Calculated properties

formula, space group, case, functional, remark, result, experiment
BaTiNb₂O₈, C2/m, -, MS0, doubtful: it includes the strain energy of another functional's geometry, formation energy -3.08 eV per atom, -
Al₂B₅N₆P, R3m, +3% equibiaxial strain in (0001), HSE06, -, "theoretical smallest direct gap 2.246 eV; energy relative to the unstrained cell 26.87 meV/atom; mean in-plane stress, positive in tension 17.07 GPa", -
TiNi5, Cmmm, -, MEAM (force field), -, shear modulus (Hill average) 92.09 GPa; Young's modulus (Hill average) 232.7 GPa; Poisson's ratio (Hill average) 0.264; longitudinal speed of sound in a polycrystal 5.947 km/s; transverse speed of sound in a polycrystal 3.370 km/s; elastic Debye temperature 492.1 K, -
CsNa2Bi, Fm-3m, -, AM05, -, bulk modulus 15 GPa, -
KNaTe, P-62m, -, BEEF-vdW, -, volume 35.4 Å³ per atom, KNaTe (Pnma): volume = 33.78 Å³/atom (diffraction)
CrCdInF₆, P312, at the lattice parameters of MoCdInF₆, PET-OMat-S (machine-learned potential), without LO-TO splitting, highest zone-center phonon frequency 457 cm⁻¹, -
CaLaAgGa, F-43m, at the lattice parameters of CaLaCuGa, HSE06, -, density of states within about 0.2 eV of the Fermi level 0.514 states/eV per atom; mean Fermi velocity 5.216 10⁵ m/s, -
ordered Hg₀.₇₅Zn₀.₂₅Se, R3m, +2% equibiaxial strain in (11-20), MACE-MPA-0 (machine-learned potential), -, lowest optical phonon at the zone centre (negative if imaginary) 20.94 cm⁻¹, -
ordered AlSeBr₀.₂₅Cl₀.₂₅I₀.₅, P1, -, r2SCAN+D3(BJ), -, lowest optical phonon at the zone centre (negative if imaginary) 37.61 cm⁻¹, -
AgLi2LaP2, P-3m1, -, PET-MAD-S 1.6 (machine-learned potential), -, volume 18.1 Å³ per atom, -
ordered MnSn₀.₅Si₀.₅, Cmmm, -, MACE-MPA-0 (machine-learned potential), doubtful: it relaxed to a cell whose proportions differ from the given one's by over 8%, highest zone-centre vibration of the computed cell 258.1 cm⁻¹, -
PbZnCd2Se2Te2, Cm, -, PBEsol, -, mean distance from Cd to its 4 nearest neighbours 2.769 Å; mean distance from Zn to its 4 nearest neighbours 2.518 Å, -
Cd₂SCl₂, P-3m1, -, r2SCAN+D3(BJ), without LO-TO splitting, highest zone-center phonon frequency 271 cm⁻¹, -
Cu₂InBTe₂Se₂, P1, -, r²SCAN, -, formation energy -0.21 eV per atom, -
Sc₃Bi₂, R-3m, -, OFR2, -, volume 26.4 Å³ per atom, -
AlN, F-43m, +3% uniaxial strain parallel to [001], r²SCAN, -, theoretical band gap 3.80 eV, "unstrained AlN (zincblende, F-43m): band gap = 5.34 eV"
SrMgZnAl, F-43m, under 1.5 GPa pressure, PET-OMAD-S (machine-learned potential), -, volume 22.0 Å³ per atom, -
TaAg₂Cu₃, P4mm, -, TM, -, theoretical band gap 0.00 eV, -
Al₆WO₁₂, R-3, under 6 GPa pressure, r²SCAN, without LO-TO splitting, highest zone-center phonon frequency 922 cm⁻¹, -
CaCo2SiSb, Fmm2, -, HSE06, -, theoretical band gap 0.00 eV, -
Mn₂PtGe, P4/mmm, -, WC, doubtful: the result may owe much to the strain of another method's geometry, density of states within about 0.2 eV of the Fermi level 0.839 states/eV per atom; mean Fermi velocity 2.395 10⁵ m/s; spin polarisation near the Fermi level -44.74 %; largest spin moment on one atom 3.087 μB, -
Sr₂AgSb, R-3m, -, rMS-RPBEl, doubtful: the gap is so narrow that the bands may be inverted, mean electron effective mass 0.15 electron masses, -
In₄NPSbAs, I-4, -, PBEsol, -, shear modulus (Hill average) 28.84 GPa; Young's modulus (Hill average) 75.71 GPa; elastic constant C11 94.13 GPa; elastic constant C12 54.58 GPa; elastic constant C13 55.35 GPa; elastic constant C33 87.23 GPa, -
Cd4SSe2Te, R3m, -, rev-vdW-DF2, -, formation energy -0.54 eV per atom, -